DFT results

formula, space group, system, theory, atomic volume [Å^3/atom], measured
SrScCu10, P6/mmm, +1.5% uniaxial strain along [0001], DFT (PBE), 15, -
SnAu2Ag, F-43m, -, MACE-MPA-0 (machine-learned potential), 20, -
As2Sb2S3Se3, R3m, at 1 GPa, PBE+D3(BJ), 22, -
ordered Sn0.2Si0.8, Cm, -, GFN1-xTB (tight binding), 24, -
B1 hafnium monocarbide, -, -, optB88-vdW, 13, -
CoPt2CrO4, P-1, -, DFT (PBEsol), 10, -
Ta6C2N, P312, -0.75% biaxial strain in the (0001) plane, MACE-MPA-0 (machine-learned potential), 14, -
B2 caesium auride, -, at 1 GPa, r2SCAN meta-GGA, 37, CsAu (Pm-3m) at ambient pressure: volume 38.71 Å³/atom (diffraction)
gallium(III) phosphide, P63mc, at 10 GPa, MACE-MPA-0 (machine-learned potential), 19, GaP (F-43m) at ambient pressure: volume 20.24 Å³/atom (diffraction)
Ba3SrO2Cl4, Cm, -, DFT (PBE), 29, -
lithium fluoride, Fm-3m, -, DFT (PBEsol), 8, volume 8.17 Å³/atom (diffraction)
ordered InTe0.25Se0.5S0.25, P3m1, -3.6% uniaxial strain along [1-100], PBE+D3(BJ), 29, -
barium manganese trioxide, R3m, +4.5% biaxial strain in the (0001) plane, r2SCAN meta-GGA, 14, unstrained BaMnO3 (P63/mmc): volume 13.54 Å³/atom (diffraction)
Sn8CuAu, C222, -, MACE-MPA-0 (machine-learned potential), 25, -
PbAgLi2, F-43m, -, PBEsol+D3(BJ), 17, volume 18.61 Å³/atom (diffraction)
FeMn, Pm-3m, -, PET-OMat-S (machine-learned potential), 11, -